Calculated properties

| Crystal | Symmetry | Case | observed | Functional | Result |
|---|---|---|---|---|---|
| Zr2TaC2N | P3m1 | - | - | DFT-r2SCAN | lattice constant a 3.250 Å; lattice constant c 7.948 Å |
| tetragonal FePtCu2 | I-4m2 | Zn replacing Pt, substitution level 1/8 | - | DFT-r2SCAN | lattice constant a 3.720 Å; lattice constant c 7.346 Å; mean distance from the doped site to its 12 nearest neighbours 2.592 Å; change in volume per atom -0.630 % |
| tetragonal Ti3WFe2 | P4/mmm | - | - | DFT-r2SCAN | lattice constant a 2.987 Å; lattice constant c 9.317 Å; density 8.774 g/cm³; mean distance to the nearest neighbour 2.595 Å; mean distance from W to its 14 nearest neighbours 2.872 Å |
| Zn2Sn2As3Sb | C2 | Au substituting for Zn, 1 in 8 | - | DFT-r2SCAN | lattice constant a 13.44 Å; lattice constant b 5.965 Å; lattice constant c 5.973 Å; mean distance from the doped site to its 4 nearest neighbours 2.558 Å; change in volume per atom 0.416 % |
| Pt5Cu6 | P1 | - | - | DFT-r2SCAN | lattice constant a 4.574 Å; lattice constant b 5.978 Å; lattice constant c 6.022 Å |
| CoNi3Cu3 | R3m | - | - | DFT-r2SCAN | lattice constant a 2.482 Å; lattice constant c 43.06 Å |
| trigonal SrAlSi2 | P-3m1 | Sn replacing Al, 12.5% Sn-doped | - | DFT-r2SCAN | lattice constant a 4.142 Å; lattice constant c 12.47 Å; mean distance from the doped site to its 4 nearest neighbours 2.629 Å; change in volume per atom 1.154 % |
| monoclinic CdSn5O6 | Pm | - | - | r2SCAN+D3(BJ) | lattice constant a 6.018 Å; lattice constant b 3.829 Å; lattice constant c 8.923 Å; density 6.522 g/cm³; mean distance to the nearest neighbour 2.159 Å; β of the conventional cell 96.69 ° |
| TiMoPd6 | Pmm2 | - | - | DFT-r2SCAN | lattice constant a 4.503 Å; lattice constant b 5.449 Å; lattice constant c 4.829 Å |
| tetragonal V3Cr | P4/mmm | - | - | DFT-r2SCAN | lattice constant a 2.926 Å; lattice constant c 5.941 Å |
| tetragonal Hf2ZrNbN4 | I-4m2 | - | - | DFT-r2SCAN | lattice constant a 4.515 Å; lattice constant c 9.030 Å |
| Li2TaNbO6 | R3 | Ti substituting for Ta, 1 in 4 | - | DFT-PBEsol | lattice constant a 5.127 Å; lattice constant c 13.79 Å; mean distance from the doped site to its 6 nearest neighbours 1.972 Å; change in volume per atom -0.455 % |
| PbCdZn2Se4 | I-4 | - | - | DFT-HSE06 | lattice constant a 6.181 Å; lattice constant c 11.79 Å; density 5.651 g/cm³; mean distance to the nearest neighbour 2.564 Å; shortest distance between two atoms 2.479 Å |
| tetragonal Ti5Te4 | I4/m | Cu replacing Ti (12-fold site), substitution level 1/15 | - | DFT-r2SCAN | lattice constant a 10.11 Å; lattice constant c 3.826 Å; mean distance from the doped site to its 12 nearest neighbours 2.874 Å; change in volume per atom 0.172 % |
| tetragonal Mg3CrPt12 | P4/mmm | Ca replacing Mg (site 1 of 2), substitution level 1/6 | - | DFT-r2SCAN | lattice constant a 3.938 Å; lattice constant c 15.76 Å; mean distance from the doped site to its 12 nearest neighbours 2.837 Å; change in volume per atom 1.418 % |
| orthorhombic Hf2TiGeO8 | Pmmm | Zr replacing Ti, substitution level 1/4 | - | DFT-r2SCAN | lattice constant a 3.093 Å; lattice constant b 6.599 Å; lattice constant c 6.688 Å; mean distance from the doped site to its 6 nearest neighbours 2.079 Å; change in volume per atom 1.400 % |
| PdAu12In6 | R-3 | - | - | DFT-r2SCAN | lattice constant a 10.25 Å; lattice constant c 12.10 Å; density 14.30 g/cm³; mean distance to the nearest neighbour 2.780 Å; shortest distance between two atoms 2.752 Å |
| cubic titanium trifluoride (TiF3) | Pm-3m | Co replacing Ti, substitution level 1/8 | - | DFT-r2SCAN | lattice constant a 3.907 Å; mean distance from the doped site to its 6 nearest neighbours 2.037 Å; change in volume per atom -0.272 % |
| tetragonal Mo5Si3 | I4/mcm | - | a = 9.642, c = 4.909 Å | DFT-r2SCAN | lattice constant a 9.644 Å; lattice constant c 4.891 Å |
| Pd2SbTe3 | P-3 | Bi substituting for Sb, 1 in 6 | - | DFT-r2SCAN | lattice constant a 8.140 Å; lattice constant c 5.181 Å; mean distance from the doped site to its 3 nearest neighbours 2.832 Å; change in volume per atom 0.623 % |
| Nb3VS6 | P6322 | - | - | DFT-PBEsol | lattice constant a 5.720 Å; lattice constant c 12.00 Å |
| HfAt4 | P-1 | Bi substituting for Hf, 1 in 6 | - | r2SCAN+D3(BJ) | lattice constant a 7.384 Å; lattice constant b 8.169 Å; lattice constant c 8.134 Å; mean distance from the doped site to its 6 nearest neighbours 3.177 Å; change in volume per atom 0.541 % |
| Nb3Mo3SnGe | R3 | - | - | DFT-r2SCAN | lattice constant a 7.228 Å; lattice constant c 8.870 Å |
| L12 Cu3Zn | - | Ni replacing Cu, substitution level 1/24 | - | DFT-r2SCAN | lattice constant a 3.625 Å; mean distance from the doped site to its 12 nearest neighbours 2.550 Å; change in volume per atom -0.461 % |